1. Ti6Hf3CN2 [C2/m]: PET-OMat-S (machine-learned potential) Debye temperature derived from elastic moduli 405.0 K
2. Zn4TeSe3 [Cm]: MACE-MPA-0 (machine-learned potential) (remark: doubtful: this method may have relaxed the cell to another structure than the given one) cell volume per atom 28.8 Å³/atom
3. Cu3Nb [P4/nmm]: DFT (r2SCAN) E_form 0.04 eV per atom
4. Al7As2Sb5 [R3m]: DFT (r2SCAN) E_form -0.34 eV per atom
5. Cu4BaAs2 [Cmmm]: DFT (LDA) density of electronic states g(E) within roughly 0.2 eV on either side of the Fermi level 0.379 states/eV per atom
6. Al3GaP3Sb [Cm], uniaxial strain ε = -2% along [010]: DFT (PBEsol) lowest Γ-point phonon frequency excluding acoustic modes (imaginary reported as negative) 51.37 cm^-1
7. cubic Laves phase Co2Ti: AM05 cell volume per atom 11.7 Å³/atom; vs observed: volume = 12.55 Å³/atom (diffraction)
8. Pb4K3CsO6 [R3]: hybrid DFT (HSE06) computed band-gap energy 2.55 eV
9. SnFeMnNb [F-43m]: RPA@r²SCAN E_form -0.12 eV per atom
10. TiMg2O4 [C2/m]: hybrid DFT (HSE06) computed band-gap energy 4.41 eV
11. SiGe3O8 [P-4]: hybrid DFT (HSE06) computed smallest direct gap 6.199 eV
12. Al2In2N3Sb [Pm], biaxially strained by +1.5% in the (100) plane: hybrid DFT (HSE06) computed band-gap energy 0.00 eV
13. CrTi5 [P4/mmm]: DFT (r2SCAN) lowest Γ-point phonon frequency excluding acoustic modes (imaginary reported as negative) 72.13 cm^-1
14. Pr2Cu2GeSn [P-6m2]: DFT (r2SCAN) density of electronic states g(E) within roughly 0.2 eV on either side of the Fermi level 1.962 states/eV per atom, spin polarization near the Fermi level 87.66 %, highest spin moment of any atom 2.253 μ_B
15. AlAsO4 [Cmmm]: hybrid DFT (HSE06) (remark: doubtful: it includes the strain energy of another functional's geometry) E_form -2.08 eV per atom; vs observed: AlAsO4 (P3121): formation enthalpy = -1431.1 kJ/mol (298.15 K)
16. SnNa2TeO6 [R3], uniaxial strain ε = -2% along [0001]: DFT (r2SCAN) (remark: without LO-TO splitting) highest phonon wavenumber at q = 0 (without LO–TO splitting) 681 cm^-1
17. BaZnF4 [Cmcm]: RS-DDH computed band-gap energy 9.27 eV
18. HfPd2Ag [I4/mmm]: PET-OMat-S (machine-learned potential) E_form -0.60 eV per atom
19. GaIn3As4 [P-4m2], biaxially strained by -0.75% in the (110) plane: DFT (PBEsol) E_strained − E_unstrained 0.666 meV per atom, mean in-plane stress σ∥ (positive = tensile) -0.574 GPa
20. HfZrNbTe6 [P3m1]: rVV10 cell volume per atom 30.0 Å³/atom
21. InLaLi2O4 [I-42m]: HSEsol elastic constant C13 61.51 GPa, elastic constant C33 109.7 GPa, elastic constant C44 27.92 GPa, ν (Hill average) 0.336, polycrystalline P-wave velocity 5.180 km/s, aggregate shear-wave velocity VS 2.575 km/s
22. Re3N [P-6m2]: optB88-vdW E_form -0.17 eV per atom
23. Ga2CdSe4 [P-42m], in the unit cell of MgGa2Se4: PET-OMat-S (machine-learned potential) lowest Γ-point phonon frequency excluding acoustic modes (imaginary reported as negative) 57.95 cm^-1
24. Rb2HfCl2Br4 [C2/m]: HISS computed smallest direct gap 4.962 eV
25. Sn2ZrS4Se2 [P3m1], uniaxial strain ε = +1.5% along [11-20]: DFT (LDA) computed band-gap energy 0.45 eV
26. Zr2HfN3 [P-6m2]: DFT (PBEsol) (remark: without LO-TO splitting) highest phonon wavenumber at q = 0 (without LO–TO splitting) 650 cm^-1
27. Ag2AcBS4 [I222]: DFT (PBEsol) K0 80 GPa
28. Ti3Mo2Cu [P4/mmm]: DFT (r2SCAN) density of electronic states g(E) within roughly 0.2 eV on either side of the Fermi level 1.063 states/eV per atom, directionally averaged bare plasma frequency 5.028 eV, in-plane Drude plasma frequency 5.520 eV, c-axis unscreened plasma energy 3.860 eV, mean ρ0 × λ over crystal directions 7.886 10⁻¹⁶ Ω m², ρλ perpendicular to the c-axis 6.537 10⁻¹⁶ Ω m²
29. Zn4AuCu3 [P4/mmm]: DFT (LDA) density of electronic states g(E) within roughly 0.2 eV on either side of the Fermi level 0.238 states/eV per atom
30. Al3RuY3Si2 [P-62m]: SG4 (remark: without LO-TO splitting) highest phonon wavenumber at q = 0 (without LO–TO splitting) 352 cm^-1
31. TiZnY2O6 [R-3]: r²SCAN+D3(BJ)-ATM (remark: without LO-TO splitting) highest phonon wavenumber at q = 0 (without LO–TO splitting) 737 cm^-1
32. AlB4N5 [I-4m2], -2.25% (001) biaxial strain, out-of-plane dimension fixed: DFT (r2SCAN) average nearest-neighbour interatomic distance 1.588 Å, shortest center-to-vertex distance in the Al coordination polyhedron 1.790 Å, longest Al bond length in the first coordination shell 1.790 Å